crystal	symmetry	system	functional	remark	result	observed
In6P4SbAs	Cm	-	TASK	-	effective mass of electrons 0.08 m_e	-
magnesium lutetium nickel phosphide (MgLuNi₂P₂)	No. 164	-	HSEsol	-	calculated bandgap 0.00 eV	-
Ag₂CuLi₃At₆	No. 157	-	GGA-PBEsol	-	enthalpy of formation -0.65 eV/atom	-
SiWCN	No. 156	-	HSE	doubtful: it includes the strain energy of another functional's geometry	enthalpy of formation 0.01 eV/atom	-
ordered Ge₀.₅Si₂.₅C	No. 25	+3.6% uniaxial strain along [100]	GFN1-xTB (tight binding)	-	calculated bandgap 0.34 eV	-
Rh2Sn3Pb	Fmm2	-	GGA-PBEsol	without LO-TO splitting	highest phonon wavenumber at q = 0 (without LO–TO splitting) 220 cm^-1	-
intermetallic Hf₂ZrTa₃Fe₆	No. 65	-	GGA-PBEsol	-	longitudinal acoustic velocity (polycrystalline average) 4.862 km/s; polycrystalline transverse sound velocity 2.367 km/s; θD from the mean sound velocity 325.3 K	-
Sr₂TeBr₂	No. 12	-	HSE06+D3(BJ)	-	volume 35.1 Å³ per atom	-
n = 3 Ruddlesden–Popper Ti₃Sr₄O₁₀	-	-0.8% biaxial strain in the (110) plane	r²SCAN	-	min. optical phonon freq. at Γ (imag. as negative) 45.54 cm^-1; mean high-frequency relative permittivity 5.092; n_avg (long-wavelength limit, mean over directions) 2.256	unstrained Ti3Sr4O10 (I4/mmm): electronic permittivity = 4.7 (powder, infrared reflectivity fit)
GaAl3B2As6	P3m1	-	r²SCAN+D3(BJ)	-	mh* (harmonic average over directions) 0.237 m_e	-
Ga₂Ni₂RuCuV₂	No. 21	-	HSE	-	enthalpy of formation -0.28 eV/atom	-
rubidium gallium germanide (RbGaGe)	No. 194	-	rSCAN	-	calculated Eg (direct) 0.429 eV	-
intermetallic IrAl₇	No. 47	-	DFT-LDA	-	volume 15.0 Å³ per atom	-
In₂GaAsBi₂	No. 44	-	GGA-PBEsol	-	calculated bandgap 0.00 eV	-
HfNiC	P-62m	-	MS1	-	enthalpy of formation -0.32 eV/atom	-
Ru₄Ca₂Ge₂AsP	No. 38	-	HSEsol	-	calculated bandgap 0.00 eV	-